DFT results

formula, symmetry, case, expt., theory, remark, result
ordered Ge0.5Si0.5O2(010) surface, Cmmm, 9.3-Å-thick slab, -, vdW-DF-cx, -, ionization potential 7.56 eV
ZrSnN2Cl2, C2/m, -, -, PBE+D3(BJ), -, average interlayer spacing 9.416 Å
BiNbC2, R3m, "sheet, 4 layers", -, PBE+D3(BJ), doubtful, E_vac − EF 5.60 eV
15R-SiC, R3m, "N substituting for C (site 4 of 5), 1 in 20", "undoped SiC (15R, R3m): band gap 3.0 eV (indirect)", PBE+D3(BJ), -, calculated largest Eg near the Fermi energy 1.419 eV; calculated energy separation between the highest filled and lowest empty states 0.000 eV
fcc elemental rhodium(001) surface, -, 11.5-Å-thick slab, -, GGA-PBE, -, surface energy 2.36 J/m^2
BiSbSeTe2, R3m, "2D slab, thickness 1 layer", -, GGA-PBE, -, ionization potential 5.16 eV
C40 niobium disilicide(0001) surface, P6_222, 11.0-Å-thick slab, -, RPBE, -, DOS near EF (about ±0.2 eV) 0.779 states/eV per atom
TiO2(B), C2/m, -, TiO2 (P42/mnm): volume 10.39 Å³/atom (diffraction), SevenNet-l3i5 (machine-learned potential), -, V/N 12.2 Å³ per atom